rhombohedral InAlPSb (space group R3m, no. 160)
functional: PBE
D(E) averaged from about 0.2 eV below to about 0.2 eV above E_F: 0.069 states/eV per atom

tetragonal FeCo₃PtNi₃ (space group P4̄m2, no. 115)
functional: r²SCAN
D(E) averaged from about 0.2 eV below to about 0.2 eV above E_F: 0.770 states/eV per atom
spin polarization near E_F: -62.53 %
maximum local spin moment: 2.989 μB

monoclinic AgFeHf₂F₁₁ (space group C2/m, no. 12)
functional: PBE+U
mean atomic volume: 15.3 A^3/atom

trigonal GeTaCSn (space group P3m1, no. 156)
functional: PET-OMAD-S (machine-learned potential)
lowest optical phonon frequency at Γ (imaginary shown as negative): 55.02 cm⁻¹

trigonal Sn₃SeTe₂ (space group P3̄m1, no. 164)
functional: PBEsol
incompressibility: 50 GPa

orthorhombic MoAg (space group Cmmm, no. 65)
functional: TPSS
remark: doubtful: it relaxed to a cell whose proportions differ from the given one's by over 8%
D(E) averaged from about 0.2 eV below to about 0.2 eV above E_F: 0.708 states/eV per atom
Fermi velocity averaged over the Fermi surface: 5.668 10⁵ m/s

monoclinic Bi₂TaNbO₈ (space group Pm, no. 6), under uniaxial strain of +1.5% in the [100] direction
functional: PBEsol
longest Ta–X distance (X = first-shell neighbor): 2.102 Å
average lateral strain: -0.147 %

rhombohedral InGaS₂ (space group R3m, no. 160)
functional: MACE-MPA-0+D3(BJ) (machine-learned potential)
G_VRH: 16.97 GPa
aggregate Young's modulus Y (VRH): 41.44 GPa
elastic stiffness coefficient c11: 79.59 GPa
elastic stiffness coefficient c12: 25.61 GPa
elastic stiffness coefficient c13: -4.25 GPa
elastic stiffness coefficient c33: 47.13 GPa

epsilon-FeSi-type NiSi, +2.4% strain along the [001] axis, no transverse cell relaxation
functional: PBEsol
average nearest-neighbor distance: 2.359 Å
shortest center-to-vertex distance in the Ni coordination polyhedron: 2.359 Å
longest Ni–X distance (X = first-shell neighbor): 2.462 Å

orthorhombic SnAlGe₂ (space group Pmm2, no. 25)
functional: r²SCAN
remark: doubtful: it includes the strain energy of another functional's geometry
ΔH_f: 0.31 eV atom⁻¹

fcc La (space group Fm-3m)
functional: MACE-MPA-0 (machine-learned potential)
v_L (polycrystal): 2.688 km s⁻¹
shear sound speed (polycrystalline): 1.628 km s⁻¹
elastic Debye temperature θ_D: 161.0 K
lab value: Debye temperature 132 K (fcc); La (P63/mmc): transverse speed of sound 1.51 km/s; La (α, P63/mmc): longitudinal speed of sound 2770 m/s

hexagonal LaPd₂Ge₃ (space group P6/mmm, no. 191)
functional: PET-OMat-S (machine-learned potential)
G_VRH: 19.44 GPa
aggregate Young's modulus Y (VRH): 54.59 GPa
elastic stiffness coefficient c11: 121.5 GPa
elastic stiffness coefficient c12: 85.19 GPa
elastic stiffness coefficient c13: 71.47 GPa
elastic stiffness coefficient c33: 156.9 GPa

orthorhombic NaH₂AlCO₅ (space group Imma, no. 74)
functional: PBEsol
calculated smallest valence-to-conduction band gap at the same k-point: 5.166 eV

Hf4In2BO (space group P-3m1)
functional: PET-OMat-S (machine-learned potential)
lowest optical phonon frequency at Γ (imaginary shown as negative): 41.40 cm⁻¹

tetragonal GeI₂ (space group P4₂/mnm, no. 136)
functional: HSE06
calculated bandgap energy: 1.67 eV
lab value: GeI2 (P-3m1): band gap 2.59 eV (optical measurement)

tetragonal Pb₃ZrTi₂O₉ (space group P4mm, no. 99), biaxial ε_∥ = -1%, (001) plane
functional: PBEsol
direction-averaged hole mass m_h (harmonic mean): 0.486 m_e
strain-induced change in total energy: 1.281 meV atom⁻¹
average in-plane stress (tensile positive): -1.526 GPa

rhombohedral BaGeF₂I₂ (space group R3̄m, no. 166)
functional: LDA
mean atomic volume: 26.1 A^3/atom

orthorhombic Si₄GeSn₃ (space group Cmm2, no. 35), biaxial ε_∥ = +1.6%, (001) plane
functional: vdW-DF-C09
D(E) averaged from about 0.2 eV below to about 0.2 eV above E_F: 0.027 states/eV per atom

rhombohedral Y₂Sc₃In₂N₇ (space group R3m, no. 160), biaxial ε_∥ = +1%, (0001) plane
functional: PET-OMat-S+D3(BJ) (machine-learned potential)
strain-induced change in total energy: 3.137 meV atom⁻¹
average in-plane stress (tensile positive): 3.962 GPa

Ga2AlAs3 (space group Cm), -0.5% uniaxial strain along [100]
functional: MACE-MPA-0 (machine-learned potential)
strain-induced change in total energy: 0.176 meV atom⁻¹
tension-positive uniaxial stress: -0.473 GPa

monoclinic GeSiO₄ (space group C2, no. 5), same cell size and shape as SnSiO₄
functional: PBEsol
direction-averaged hole mass m_h (harmonic mean): 1.495 m_e

ScBiO3 (space group R32)
functional: LAK
calculated smallest valence-to-conduction band gap at the same k-point: 2.794 eV

γ-Fe
functional: PBE
remark: not the ground state; doubtful: the run may have ended in a false, metastable or unconverged electronic or spin state
crystallographic density D_x: 8.774 g/cm3
average nearest-neighbor distance: 2.463 Å
a: 3.484 Å
mean distance between the iron site and the 12 closest atoms: 2.463 Å
lab value: density 7.65 g/cm³ (γ, fcc, high-temperature phase), a = 3.65 Å (γ, fcc, high-temperature phase)

orthorhombic Sr₄AuInN₂ (space group Amm2, no. 38), under uniaxial strain of +3.6% in the [100] direction
functional: PBEsol
longest In–X distance (X = first-shell neighbor): 2.958 Å
average lateral strain: -0.936 %